Calculated properties

Compound  Space group  Case  Functional  Remark  Calculated band gap [eV]  experiment
ordered Cs0.25K0.25Rb0.5MgSb  #107  -  HSE06  -  1.63  -
ordered KCuSe0.25S0.75  #44  (010) in-plane biaxial strain of -2.4%  HSE06  -  1.40  -
PdSe2F  #20  +3% axial strain in the [100] direction  r²SCAN+rVV10  -  0.00  -
Co4HfGa3  #229  -  PBEsol  -  0.00  -
ordered HgS0.75Te0.25  #160  with the lattice vectors of Cd4S3Te  HISS+SOC  -  0.00  -
La2O3 (lanthanum oxide)  #148  -  HSE06  -  4.94  La2O3 (hexagonal, P-3m1): band gap 5.8 eV
AlB2-type chromium diboride  #191  -  HSE06  -  0.00  band gap 0 eV (a metal, no gap)
ordered ZnS0.5Se0.5  #141  at a pressure of 2 GPa  v2-sregTM  -  0.00  -
LaPtSn2Si  I4mm  -  HSE06  -  0.00  -
KBa2SbO5  #71  -  HSE06  -  4.24  -
Al3GaC2O2  Fmm2  -  r²SCAN+SOC  -  1.42  -
SrAg2Se2  #139  -  HSE12s  -  1.30  -
ordered Sn0.25Si0.75  #160  (0001) in-plane biaxial strain of +0.8%  GW (G0W0 from HSE06)  -  0.86  -
HgB2C8N8  P-3m1  -  r²SCANh  -  6.01  -
CsTlO2  #166  -2.25% (0001) biaxial strain, out-of-plane dimension fixed  PBEsol+SOC  -  1.23  -
SiP (silicon phosphide)  #164  -  TASK  -  1.01  SiP (Cmc21): band gap 1.71 eV
Ga3Al3Sb5As  #156  -  LDA  doubtful: the gap is so narrow that the bands may be crossed or inverted  0.07  -
CsRb2KF4  Imm2  on the lattice of CsRb2AgF4  PBEsol  -  4.96  -
BAs (boron arsenide)  #166  with the lattice vectors of BP  HSE06  -  1.03  unstrained BAs (cubic (zinc blende), F-43m): band gap 1.82 eV (single crystal, 300 K, UV-visible absorption)
CaAgPO4  I-4  -  HSE06  -  4.03  -
Nb3Mo2WB6  #5  -  HSE06  -  0.00  -
PbSnS2  #59  with the lattice vectors of PbSnSe2  r2SCAN  -  0.59  unstrained PbSnS2 (Pnma): optical gap 1.05 eV
ordered Mg0.25Zn0.25Cd0.5Te  #8  -  revPBE0  -  2.60  -
KVBr6  #216  -  r²SCANh  -  1.02  -
Zn5NiO6  C2/m  -  GW (G0W0 from HSE06)  -  3.14  -
SrYGa  #139  -  HSE06  -  0.00  -
chalcopyrite magnesium silicon nitride  #122  +4.5% axial strain in the [110] direction  LDA (VWN)  -  3.47  unstrained MgSiN2 (Pna21): band gap 5.6 eV (X-ray emission and absorption)
LaCoH6  #166  (0001) in-plane biaxial strain of -1%  PBEsol  -  1.54  -
LaHfAs2  #166  -  optB88-vdW  -  0.00  -
HfZrMoGa  #99  -  r2SCAN  -  0.00  -
Ni2AgCuIn2  P3m1  -2% biaxial strain in the (11-20) plane  AM05  -  0.00  -
YCuInGa4  #123  -  HSE03+SOC  -  0.00  -